| compound | symmetry | case | functional | volume [Å³ per atom] | measured |
|---|---|---|---|---|---|
| Hf4Co7Ge6 | Im-3m | +1.2% biaxial strain in the (110) plane | DFT (PBEsol) | 14 | - |
| aluminium nitride (AlN) | - | +0.75% biaxial strain in the (0001) plane | DFT (PBE) | 11 | unstrained AlN (P63mc): volume 10.43 Å³/atom (diffraction) |